Simulation summary

monoclinic Au2Pd3Sn2 intermetallic (#12), (100) face, slab thickness = 9.0 Å | HSE06 | work function φ: 4.59 eV
tetragonal Ti2MnIn intermetallic (#123), (110) face, slab thickness = 4.3 Å | WC | work function φ: 4.03 eV
Ti2In (P63/mmc), (11-20) surface, 9.4 Å film | MGGAC | work function φ: 4.58 eV
tetragonal GeIn4S3(100) surface (#139), slab thickness = 13.9 Å | BEEF-vdW | work function φ: 4.35 eV
Zr3PtPd2Al3 (P-62m), (10-10) surface, 17.9 Å film | LDA | work function φ: 3.89 eV
monoclinic RhPt2Pd8 intermetallic (#12), (001) face, slab thickness = 5.9 Å | BLYP | work function φ: 4.63 eV
hexagonal Mo3Ru5 intermetallic (#187), (11-20) face, slab thickness = 5.5 Å | PBEsol | work function φ: 4.49 eV
orthorhombic Fe2Pt3Al intermetallic (#65), (010) face, slab thickness = 17.5 Å | HSE06 | work function φ: 4.77 eV
tetragonal TaNi2Al5 intermetallic (#139), (100) face, slab thickness = 5.9 Å | r2SCAN | work function φ: 4.49 eV
rhombohedral Ta3Ru4Al intermetallic (#166), (11-20) face, slab thickness = 10.9 Å | PBEsol | work function φ: 4.72 eV
hexagonal PdNiSn intermetallic (#189), (10-10) face, slab thickness = 6.1 Å | SG4 | work function φ: 4.52 eV
tetragonal PdNiP (palladium nickel phosphide) (#129), (100) face, slab thickness = 10.7 Å | PBEsol | work function φ: 5.16 eV
monoclinic NbMo2Al8 intermetallic (#12), (100) face, slab thickness = 4.5 Å | HSE12s | work function φ: 4.12 eV
orthorhombic C2OZr6(010) surface (#58), slab thickness = 11.3 Å | SCAN+rVV10 | work function φ: 3.08 eV
orthorhombic Pt3Si(100) surface, slab thickness = 8.3 Å | HSE06 | work function φ: 4.97 eV
trigonal Mg3IrCu2 intermetallic (#164), (10-10) face, slab thickness = 11.4 Å | rev-vdW-DF2 | work function φ: 3.99 eV
trigonal nickel monoaluminide(11-20) surface (#156), slab thickness = 4.1 Å | r2SCAN | work function φ: 4.38 eV [measured: NiAl (Pm-3m): work function 4.8 eV (single crystal, (110) face)]
Ta2VFe (P4/mmm), (110) surface, 4.3 Å film | MGGAC (remark: doubtful) | work function φ: 4.56 eV
rhombohedral SrZn2In intermetallic (#160), (11-20) face, slab thickness = 4.4 Å | vdW-DF3-opt1 | work function φ: 3.79 eV
hexagonal Zr3Ir2RhAl3 intermetallic (#189), (10-10) face, slab thickness = 12.2 Å | PBEsol | work function φ: 4.06 eV
C2NZr6, film, in (101) orientation,, thickness ≈ 10 Å, indexed as {301} in the underlying tetragonal cell, Si substituted for the outermost C | PBEsol | work function φ: 4.66 eV
tetragonal Pb8Te (lead telluride) (#139), (001) face, slab thickness = 7.5 Å | LDA (remark: doubtful) | work function φ: 4.14 eV
tetragonal LaCu2GaSn intermetallic (#129), (100) face, slab thickness = 8.7 Å | HISS (remark: doubtful: the cells may differ in a second way, such as a distortion that only some of them made, so their differences needn't come from the stated change) | work function φ: 4.15 eV
STeW, substitutional niobium on the tungsten site (6-fold site) in a sheet, sublattice concentration 1/12 | PBEsol (remark: doubtful) | work function φ: 5.05 eV